Simulation summary

zinc-blende SZn by PBEsol => elastic constant C44 48.11 GPa, Poisson's ratio (Hill average) 0.307, longitudinal speed of sound in a polycrystal 5.442 km/s, transverse speed of sound in a polycrystal 2.869 km/s, elastic Debye temperature 356.3 K [experimental value: C44 = 46.1 GPa (zincblende, 300 K), Poisson's ratio = 0.32 (β), longitudinal speed of sound = 5.4 km/s (from the elastic moduli and density), transverse speed of sound = 2.56 km/s (sphalerite, mean value for mineral), Debye temperature = 315 K (zincblende)]
TaSiC2 in P-4m2 by MACE-MPA-0 (machine-learned potential) => elastic constant C44 23.46 GPa, Poisson's ratio (Hill average) 0.380, longitudinal speed of sound in a polycrystal 5.097 km/s, transverse speed of sound in a polycrystal 2.244 km/s, elastic Debye temperature 328.5 K
Au2CuIn in P-6m2 by PET-OMAD-S (machine-learned potential) => elastic constant C44 40.11 GPa, Poisson's ratio (Hill average) 0.415, longitudinal speed of sound in a polycrystal 3.249 km/s, transverse speed of sound in a polycrystal 1.240 km/s, elastic Debye temperature 162.7 K
Na in Im-3m, no. 229 by LDA => elastic constant C44 7.05 GPa, Poisson's ratio (Hill average) 0.349 [experimental value: C44 = 4.3 GPa, Poisson's ratio = 0.34 (bcc, 298 K, annealed)]
AlGaIn2Sb4 in P-42m, no. 111 by PET-OMAD-S (machine-learned potential) => elastic constant C44 30.33 GPa, Poisson's ratio (Hill average) 0.275, Vickers hardness (empirical estimate) 3.506 GPa, longitudinal speed of sound in a polycrystal 3.743 km/s, transverse speed of sound in a polycrystal 2.085 km/s, elastic Debye temperature 218.6 K
NVW in P4/nmm, no. 129 by PET-OMAD-S (machine-learned potential) => elastic constant C44 115.4 GPa, Poisson's ratio (Hill average) 0.306, longitudinal speed of sound in a polycrystal 6.171 km/s, transverse speed of sound in a polycrystal 3.263 km/s, elastic Debye temperature 490.3 K
AuRbTe in P6_3/mmc, no. 194 by PET-OMAD-S (machine-learned potential) => elastic constant C44 10.85 GPa, Poisson's ratio (Hill average) 0.278, longitudinal speed of sound in a polycrystal 2.740 km/s, transverse speed of sound in a polycrystal 1.519 km/s, elastic Debye temperature 157.0 K
cubic OSZr by PBEsol => elastic constant C44 57.54 GPa, Poisson's ratio (Hill average) 0.332, longitudinal speed of sound in a polycrystal 6.551 km/s, transverse speed of sound in a polycrystal 3.289 km/s, elastic Debye temperature 442.6 K
CuLi2Sb in P6_3/mmc, no. 194 by PET-OMAD-S (machine-learned potential) => elastic constant C44 16.46 GPa, Poisson's ratio (Hill average) 0.231, longitudinal speed of sound in a polycrystal 4.237 km/s, transverse speed of sound in a polycrystal 2.506 km/s, elastic Debye temperature 317.4 K
body-centered cubic Rb, at 2 GPa by PBEsol => elastic constant C44 3.50 GPa, Poisson's ratio (Hill average) 0.404 [experimental value: Rb (Im-3m) at ambient pressure: C44 = 1.64 GPa (single crystal, 298 K); Rb (bcc, Im-3m) at ambient pressure: Poisson's ratio = 0.3 (298 K)]
Ag2CuTi in P3m1, no. 156 by EAM (force field) => elastic constant C44 29.50 GPa, Poisson's ratio (Hill average) 0.359, longitudinal speed of sound in a polycrystal 4.281 km/s, transverse speed of sound in a polycrystal 2.005 km/s, elastic Debye temperature 264.8 K
hexagonal B2Mg by r²SCAN (remark: doubtful) => elastic constant C44 74.96 GPa, Poisson's ratio (Hill average) 0.172 [experimental value: Poisson's ratio = 0.183 (ceramic, resonant ultrasound spectroscopy)]
AgCuRuTi in I-4m2, no. 119 by PET-MAD-S 1.6 (machine-learned potential) => elastic constant C44 87.05 GPa, Poisson's ratio (Hill average) 0.372
As3In4Sb in P3m1, no. 156 by PET-OMAD-S (machine-learned potential) => elastic constant C44 19.20 GPa, Poisson's ratio (Hill average) 0.308, Vickers hardness (empirical estimate) 3.277 GPa, longitudinal speed of sound in a polycrystal 3.735 km/s, transverse speed of sound in a polycrystal 1.966 km/s, elastic Debye temperature 211.1 K
AlGaSb2 in R-3m, no. 166 by PET-OMAD-S (machine-learned potential) => elastic constant C44 41.14 GPa, Poisson's ratio (Hill average) 0.357, longitudinal speed of sound in a polycrystal 3.740 km/s, transverse speed of sound in a polycrystal 1.764 km/s, elastic Debye temperature 207.4 K
AlRh in P6_3/mmc, no. 194 by PET-OMat-S (machine-learned potential) => elastic constant C44 61.00 GPa, Poisson's ratio (Hill average) 0.321, longitudinal speed of sound in a polycrystal 5.738 km/s, transverse speed of sound in a polycrystal 2.945 km/s, elastic Debye temperature 405.3 K
TiNbN2 in P-3m1 by PET-MAD-S 1.6 (machine-learned potential) => elastic constant C44 163.0 GPa, Poisson's ratio (Hill average) 0.186, longitudinal speed of sound in a polycrystal 8.493 km/s, transverse speed of sound in a polycrystal 5.273 km/s, elastic Debye temperature 801.0 K
β-CSi by PBEsol => elastic constant C44 243.8 GPa, Poisson's ratio (Hill average) 0.171, Vickers hardness (empirical estimate) 28.27 GPa, longitudinal speed of sound in a polycrystal 12.10 km/s, transverse speed of sound in a polycrystal 7.622 km/s, elastic Debye temperature 1147 K [experimental value: C44 = 256 GPa (cubic), Poisson's ratio = 0.14 (3C (β)), microindentation hardness = 25.5 GPa (β), longitudinal speed of sound = 11.2 km/s (cubic), Debye temperature = 1200 K (3C, 300 K); CSi (phase not stated): transverse speed of sound = 7485 m/s (ceramic)]
As2O6Sr in P-31m, no. 162 by PBEsol => elastic constant C44 47.95 GPa, Poisson's ratio (Hill average) 0.281, longitudinal speed of sound in a polycrystal 6.439 km/s, transverse speed of sound in a polycrystal 3.556 km/s, elastic Debye temperature 507.3 K
α-Zr in P63/mmc by EAM (force field) => elastic constant C44 30.61 GPa, Poisson's ratio (Hill average) 0.356, longitudinal speed of sound in a polycrystal 4.599 km/s, transverse speed of sound in a polycrystal 2.172 km/s, elastic Debye temperature 255.2 K [experimental value: C44 = 32 GPa (single crystal, ultrasonic), Poisson's ratio = 0.34 (polycrystal, 295 K), longitudinal speed of sound = 4650 m/s (hexagonal, 298 K), transverse speed of sound = 2.36 km/s, Debye temperature = 290 K (calorimetric, limit T to 0 K)]
AlP3Sb2 in I-4m2, no. 119 by PET-OMat-S (machine-learned potential) => elastic constant C44 3.83 GPa, Poisson's ratio (Hill average) 0.404
ZrSiC2 in P3m1 by MACE-MPA-0 (machine-learned potential) => elastic constant C44 12.97 GPa, Poisson's ratio (Hill average) 0.409, longitudinal speed of sound in a polycrystal 6.432 km/s, transverse speed of sound in a polycrystal 2.529 km/s, elastic Debye temperature 358.9 K
AuGa2 in Fm-3m by PBE => elastic constant C44 21.78 GPa, Poisson's ratio (Hill average) 0.392, longitudinal speed of sound in a polycrystal 3.123 km/s, transverse speed of sound in a polycrystal 1.317 km/s, elastic Debye temperature 163.6 K [experimental value: Debye temperature = 196 K (fluorite)]
Si2TaTi in P4/mmm, no. 123 by MACE-MPA-0 (machine-learned potential) => elastic constant C44 39.92 GPa, Poisson's ratio (Hill average) 0.248
Ag2SnY in Fm-3m, no. 225 by PBEsol => elastic constant C44 41.74 GPa, Poisson's ratio (Hill average) 0.399
Al in Fm-3m, at 3 GPa by PBEsol => elastic constant C44 46.24 GPa, Poisson's ratio (Hill average) 0.314, longitudinal speed of sound in a polycrystal 7.264 km/s, transverse speed of sound in a polycrystal 3.782 km/s, elastic Debye temperature 503.8 K [experimental value: Al (Fm-3m) at ambient pressure: Poisson's ratio = 0.33 (>99.5% pure), longitudinal speed of sound = 6.36 km/s (298 K), transverse speed of sound = 3.04 km/s (approximate), Debye temperature = 428 K (low-temperature value); Al (cubic, Fm-3m) at ambient pressure: C44 = 28.4 GPa (single crystal)]
RhPtAl2 in P4/mmm by PBEsol => elastic constant C44 99.41 GPa
N2RuV in P-6m2, no. 187 by MACE-MPA-0 (machine-learned potential) => elastic constant C44 94.48 GPa, Poisson's ratio (Hill average) 0.349, longitudinal speed of sound in a polycrystal 7.664 km/s, transverse speed of sound in a polycrystal 3.689 km/s, elastic Debye temperature 589.3 K
NiPdSn2 in P-3m1, no. 164 by PET-OMat-S (machine-learned potential) => elastic constant C44 61.49 GPa, Poisson's ratio (Hill average) 0.351, longitudinal speed of sound in a polycrystal 4.189 km/s, transverse speed of sound in a polycrystal 2.006 km/s, elastic Debye temperature 251.4 K
C2Ta3V in P3m1, no. 156 by PET-MAD-S 1.6 (machine-learned potential) => elastic constant C44 82.06 GPa, Poisson's ratio (Hill average) 0.287, longitudinal speed of sound in a polycrystal 5.429 km/s, transverse speed of sound in a polycrystal 2.968 km/s, elastic Debye temperature 417.9 K
AsGaPSc in R3m, no. 160 by PET-OMAD-S (machine-learned potential) => elastic constant C44 1.47 GPa, Poisson's ratio (Hill average) 0.431
As2CaNi2 in I4/mmm, no. 139 by PET-OMAD-S (machine-learned potential) => elastic constant C44 35.08 GPa, Poisson's ratio (Hill average) 0.328, longitudinal speed of sound in a polycrystal 4.705 km/s, transverse speed of sound in a polycrystal 2.382 km/s, elastic Debye temperature 315.0 K